Calculated properties

r²SCAN+rVV10 gives a (010)-oriented delta-manganese orthogermanate surface (13.9 Å film) (remark: not the ground state; doubtful: the result may have an error that comes from the set-up or the analysis) a maximum atom-resolved spin moment of 4.329 μ_B. LDA predicts that a neutral nitrogen vacancy (V_N) in ordered Cd0.5Hg0.5C2N2S2 (No. 1) (28-atom cell) has a net spin magnetic moment per cell of 1 μ_B and a maximum atom-resolved spin moment of 0.434 μ_B. rVV10 gives a sheet of TaMo3S4Se4 (Pm) (2 layers) (remark: doubtful) a work function of 5.52 eV. HISS gives a (101)-oriented film of RbIF (about 8 Å thick (on the ordered crystal's own axes)) an electron affinity of 2.13 eV. LDA predicts that Ga4Se3S (C2/m) has an electron effective mass of 0.13 m_e. r²SCAN predicts that a neutral aluminum interstitial (Al_i) in ordered In0.5Al0.5P (No. 39) (32-atom cell) has a maximum host-atom displacement Δr_max of 0.183 angstrom. r²SCAN gives CuCo3 (No. 187) a density of states N(E) averaged over approximately E_F ± 0.4 eV of 0.837 states/eV per atom, a spin polarisation in the vicinity of the Fermi level of -66.69 % and a maximum atom-resolved spin moment of 1.849 μ_B. optPBE-vdW gives a (001)-oriented Cu3Ag surface (No. 74) (14.8 Å film) a work function of 4.70 eV. optB88-vdW gives silicon disulfide (No. 33) (remark: doubtful: it includes the strain energy of another functional's geometry) a ΔE_f of -0.75 eV atom⁻¹. In the lab, SiS2 (Ibam) shows a formation enthalpy of -250 kJ/mol (298 K, thermochemical tables). BEEF-vdW gives Na substituting for Ca in SrCaPb (Pnma) (12.5% Na) a calculated HOMO-LUMO energy gap ΔE_HL of 0.000 eV. HSE12 gives a (10-10)-oriented film of Zn3NiZr2 (about 9 Å thick (on the ordered crystal's own axes)) a density of states N(E) averaged over approximately E_F ± 0.2 eV of 0.426 states/eV per atom, a spin polarisation in the vicinity of the Fermi level of 0.78 % and a maximum atom-resolved spin moment of 0.849 μ_B. r²SCAN gives a neutral cadmium-on-mercury antisite (Cd_Hg) (site 1 of 2) in ZnHgCdSe3 (No. 1) (24-atom cell, from the pure elements) (remark: doubtful: it includes the strain energy of another functional's geometry) an energy of formation of -1.07 eV. r²SCAN predicts that ZnRuBa2N (No. 123) has a density of states N(E) averaged over approximately E_F ± 0.4 eV of 0.517 states/eV per atom. PBEsol+DMFT gives a (101)-oriented CoNb4As surface (No. 124) (3.9 Å film) a largest long-lived d-shell local moment in the paramagnetic state of 0.226 μ_B, a highest instantaneous on-site magnetic moment of the d electrons of 1.766 μ_B and a quasiparticle mass renormalization of 1.205. PET-OMat-S (machine-learned potential) gives a neutral zirconium-on-rhodium antisite (Zr_Rh) in RhZrAs (No. 216) (24-atom cell, from the pure elements) an energy of formation of 5.26 eV. LDA gives a neutral sulfur-on-tellurium antisite (S_Te) (site 2 of 2) in ordered PbS0.25Se0.25Te0.5 (No. 10) (32-atom cell, from the pure elements) (remark: doubtful: it includes the strain energy of another functional's geometry) an energy of formation of -0.25 eV. DSH predicts that Bi2CaO6 (No. 162) has a calculated maximum bandgap in the neighbourhood of the Fermi energy of 3.807 eV and a calculated HOMO-LUMO energy gap ΔE_HL of 3.807 eV. HSE06 predicts that a substitutional gold impurity at the nickel site (Au_Ni) in NiHf4Si (No. 97) (1 in 4) (remark: doubtful: it includes the strain energy of another functional's geometry) has a ΔE_sub of 0.10 eV. r²SCAN gives a (100)-oriented film of Ni4Pt2Co (about 8 Å thick (on the ordered crystal's own axes)) a net magnetization of 0.88 Bohr magnetons per atom. HSE06 gives BiK2SbS2Se2 (No. 8) (remark: doubtful: it includes the strain energy of another functional's geometry) a KBiSSe–KSbSSe mixing energy (Cm endmembers as reference) of 2.957 meV atom⁻¹. PBEsol gives Al2CoPt5Pd (No. 42) a ΔE_f of -0.56 eV atom⁻¹. GFN1-xTB (tight binding) predicts that neutral interstitial hydrogen (H_i) in Ge7Si4C (No. 8) (36-atom cell) has a density of states N(E) averaged over approximately E_F ± 0.4 eV of 0.208 states/eV per atom. PBEsol gives ordered Sr0.5Ca0.5IrSi (No. 99) a density of states N(E) averaged over approximately E_F ± 0.4 eV of 0.488 states/eV per atom. r²SCAN gives a (110)-oriented AlWTi2 surface (No. 225) (8.9 Å film) a γ_surf of 2.34 J/m^2. HSE06 gives the (010) surface of Ni5Si (Cmmm) (10.2 Å film) (remark: doubtful) a work function of 4.64 eV. HSE06 gives a neutral platinum-on-scandium antisite (Pt_Sc) (11-fold site) in PtSc6Te2 (No. 157) (27-atom cell) a density of states N(E) averaged over approximately E_F ± 0.4 eV of 0.622 states/eV per atom. HSEsol gives a (010)-oriented Sr6GeN2 surface (No. 12) (10.5 Å film) (remark: doubtful: it includes the strain energy of another functional's geometry) a γ_surf of 0.45 J/m^2. optB88-vdW gives a neutral germanium vacancy (V_Ge) (site 1 of 2) in Sn5C3Ge2 (No. 156) (30-atom cell) a density of states N(E) averaged over approximately E_F ± 0.4 eV of 0.160 states/eV per atom. HSE06 predicts that a (010)-oriented ordered In0.8Ga0.2P0.8As0.2 surface (No. 44) (4.1 Å film) has an E_vac − E_VBM of 5.63 eV. PBEsol gives Sn4Mn6LaGe2 (No. 191) a S-wave velocity of the polycrystalline material of 3.138 km/s and a Debye temperature from elastic constants of 408.1 K. r²SCAN gives a (110)-oriented AuSc surface (No. 221) (14.2 Å film) a γ_surf of 1.24 J/m^2. HISS gives a (100)-oriented YbCs2Cl4 surface (No. 139) (10.6 Å film) a calculated bandgap of 3.28 eV.